Computed values

DFT (PBEsol) predicts that ZrSiO$_4$ (P$\bar{4}$m2) has a hole mass (harmonic mean over directions) of 1.888 m_e. DFT-LDA predicts that IrMo$_2$ (Fm$\bar{3}$m) has a volume of 17.5 Å³/atom. GLLB-SC predicts that SrBa$_3$O$_4$ (Pm$\bar{3}$m) has a hole mass (harmonic mean over directions) of 1.066 m_e. r2SCAN meta-GGA gives ZnKCO$_3$F (P$\bar{6}$m2) a formation energy of -1.87 eV/atom. DFT-LDA predicts that C15 Zn$_2$Zr (Fd$\bar{3}$m) has a density of states within about 0.2 eV of the Fermi level of 1.232 states/eV per atom. In the lab, unstrained TiSrO3 (cubic perovskite, Pm-3m) shows a highest zone-centre phonon of 546 cm⁻¹ (earlier experimental reports). DFT (PBEsol) gives cubic perovskite TiSrO$_3$ (uniaxial strain ∥ [111]: +1%) (remark: without LO-TO splitting) a highest zone-center phonon frequency of 534 cm-1. DFT (PBEsol) predicts that NbTaC (P3m1) (biaxially strained by +4.5% in the (10$\bar{1}$0) plane) has a theoretical band gap of 0.00 eV. DFT (PBEsol) predicts that Zn5HgSe5Te (P3m1) (on the lattice of Cd5HgSe5Te) has a mean distance to the nearest neighbour of 2.619 Å and a mean distance from the Zn site to its 4 nearest neighbours of 2.655 Å. PW91 gives Fe2Co2Pd3Ni (P2/m) (-1.6% biaxial strain in the (001) plane) a density of states within about 0.2 eV of the Fermi level of 0.860 states/eV per atom, a spin polarisation near the Fermi level of -69.49 %, a largest spin moment on one atom of 3.034 μB, an energy relative to the unstrained cell of 7.429 meV/atom and a mean in-plane stress, positive in tension of -6.352 GPa. DFT (PBEsol) gives Ni$_2$PAs (Amm2) a volume of 13.0 Å³/atom. Experiment gives unstrained CuCl (zincblende, F-43m) a band gap of 3.4 eV. GW (G₀W₀@PBE) gives zinc blende CuCl (uniaxial strain ∥ [001]: -1%) a theoretical band gap of 1.68 eV. PET-MAD-S 1.6 (machine-learned potential) gives NaSrP (P-62m) (+0.5% biaxial strain in the (0001) plane) a lowest optical phonon at the zone centre (negative if imaginary) of 88.82 cm⁻¹. Experiment gives AlYO3 (perovskite, Pnma) a formation enthalpy of -1813.4 kJ/mol, or -3.7589 eV/atom (298 K). DFT-LDA predicts that AlYO$_3$ (R32) has a formation energy of -3.66 eV/atom. r2SCAN meta-GGA gives SnSi$_4$Ge$_5$ (I$\bar{4}$m2) a lowest optical phonon at the zone centre (negative if imaginary) of 58.98 cm⁻¹. SevenNet-l3i5 (machine-learned potential) gives Al$_3$Ga$_2$InAs$_6$ (Cm) a volume of 24.7 Å³/atom. As measured, InP (F-43m) has a shear modulus of 33 GPa, a Young's modulus of 86 GPa, a longitudinal speed of sound of 5.13 km/s and a transverse speed of sound of 3.08 km/s. As measured, InP (zincblende, F-43m) has a Poisson's ratio of 0.37 (single crystal, 300 K, stress and strain within (111) plane, derived from measured elastic constants, ultrasound velocity). PET-OMAD-S (machine-learned potential) predicts that rock salt InP has a shear modulus (Hill average) of 37.85 GPa, a Young's modulus (Hill average) of 98.12 GPa, an energy relative to the zinc blende structure of 182.9 meV/atom, a Poisson's ratio (Hill average) of 0.296, a longitudinal speed of sound in a polycrystal of 4.689 km/s and a transverse speed of sound in a polycrystal of 2.523 km/s.